Compound & Symmetry & System & lab value & Theory & Remark & Result \\
\hline
willemite-II Si$_{3}$N$_{4}$ & - & - & Si3N4 (P63/m): volume 10.42 Å³/atom (diffraction) & DFT-PBEsol & - & atomic volume 10 Å^3/atom \\
tetragonal Ti$_{2}$CaPbO$_{6}$ & P4/mmm & at 4.5 GPa & - & PET-OMat-S (machine-learned potential) & - & atomic volume 12 Å^3/atom \\
trigonal Tl$_{9}$Sb$_{2}$AsS$_{9}$ & P3m1 & +1% (11-20) biaxial strain & - & RPBE & doubtful & hole eff. mass (directional harmonic avg.) 0.558 m_0 \\
hexagonal InTe & P6$_{3}$/mmc & - & InTe (P63/mmc): band gap 1.8 eV (film, 2 layers, scanning tunnelling spectroscopy) & GW (G₀W₀@PBE) & doubtful: the step to a band edge, which was taken from another method's bands, may not hold here & calculated band gap 0.7 eV \\
SnS$_{2}$ & - & 2D form & - & MACE-MPA-0+D3(BJ) (machine-learned potential) & - & average in-plane Young's modulus of the sheet 67.75 N/m \\
Y2Sc2GaN5 & R3m & - & - & SevenNet-l3i5 (machine-learned potential) & - & lowest Γ-point phonon frequency excluding acoustic modes (imaginary reported as negative) 81.22 1/cm \\
RbKO & P4/nmm & - & - & revPBE+D3(BJ) & - & effective mass of electrons 0.40 m_0 \\
monoclinic W$_{3}$NbS$_{7}$Se & Pm & under uniaxial strain of +2% in the [100] direction, other dimensions fixed & - & PBE+D3(BJ) & - & density of states within about 0.4 eV of the Fermi energy 0.230 states/eV per atom; elastic strain energy 4.483 meV atom⁻¹; axial stress under uniaxial loading (tensile positive) 4.237 GPa \\
tetragonal Sn$_{2}$CuAg & P4mm & - & - & DFT (r2SCAN) & doubtful: it includes the strain energy of another functional's geometry & ΔE$_{f}$ 0.2 eV/atom \\
trigonal AlGa$_{5}$P$_{6}$ & P3m1 & +1% biaxial (0001) strain at constant perpendicular cell length & - & GFN1-xTB (tight binding) & - & elastic strain energy 2.336 meV atom⁻¹; avg. in-plane stress (+ = tension) 1.631 GPa \\
MgZnSeTe & Pmm2 & +1.5% biaxial strain in the (001) plane, other dimensions held & - & DFT-PBEsol & - & hole eff. mass (directional harmonic avg.) 0.304 m_0; elastic strain energy 3.553 meV atom⁻¹; avg. in-plane stress (+ = tension) 1.472 GPa \\
rhombohedral ordered AlP$_{0.75}$As$_{0.25}$ & R3m & - & - & DFT-PBE & - & ΔE$_{f}$ -0.6 eV/atom \\
W & Im-3m & - & - & DFT (r2SCAN) & - & density of states within about 0.2 eV of the Fermi energy 0.392 states/eV per atom; average Fermi velocity 8.519 10⁵ m/s \\
monoclinic ordered Si$_{1.5}$Ge$_{0.5}$C & Cc & +2.4% (001) biaxial strain & - & mBJ & - & calculated minimum direct energy gap 0.937 eV \\
LiNaClBr & R3m & -1.5% biaxial strain in the (0001) plane & - & DFT-PBE & - & total (electronic + ionic) dielectric constant 11 \\
monoclinic ordered GeS$_{0.5}$Te$_{0.5}$ & Pm & - & - & B3LYP & - & calculated band gap 1.2 eV \\
Ba2ZrSnO6 & P4/mmm & - & - & DFT (LDA) & - & atomic volume 14 Å^3/atom \\
GaCr$_{2}$C MAX phase & - & under uniaxial strain of +3% in the [1-100] direction, other dimensions fixed & - & DFT-PBEsol & - & density of states within about 0.2 eV of the Fermi energy 0.915 states/eV per atom; axial stress under uniaxial loading (tensile positive) 9.429 GPa \\
hexagonal Bi$_{2}$InAg & P-6m2 & - & - & MACE-MPA-0 (machine-learned potential) & - & elastic stiffness coefficient c$_{44}$ 16.56 GPa; Poisson's ratio ν$_{H}$ in the Hill approximation 0.403; polycrystalline longitudinal elastic wave velocity v$_{l}$ 2.492 km s⁻¹; transverse sound velocity v$_{t}$ of the polycrystalline aggregate 1.004 km s⁻¹; θ$_{D}$^el 109.5 K \\
Pb2Sn4SSe5 & Cm & - & - & MACE-MPA-0 (machine-learned potential) & - & ΔE$_{f}$ -0.5 eV/atom \\
orthorhombic AlCuAg & Imm2 & - & - & SCAN & - & density of states within about 0.2 eV of the Fermi energy 0.214 states/eV per atom; average Fermi velocity 11.44 10⁵ m/s \\
orthorhombic TaCrO$_{4}$ & Cmmm & - & - & PET-OMat-S (machine-learned potential) & - & lowest Γ-point phonon frequency excluding acoustic modes (imaginary reported as negative) 42.26 1/cm \\
rock-salt TiN & Fm-3m & +1.5% (001) biaxial strain & - & optB88-vdW & - & density of states within about 0.2 eV of the Fermi energy 0.452 states/eV per atom; average Fermi velocity 6.621 10⁵ m/s; elastic strain energy 8.180 meV atom⁻¹; avg. in-plane stress (+ = tension) 8.943 GPa \\
Ba3ZrTi2O9 & Amm2 & +1% biaxial strain in the (001) plane & - & DFT (r2SCAN) & - & elastic strain energy 2.863 meV atom⁻¹; avg. in-plane stress (+ = tension) 3.346 GPa \\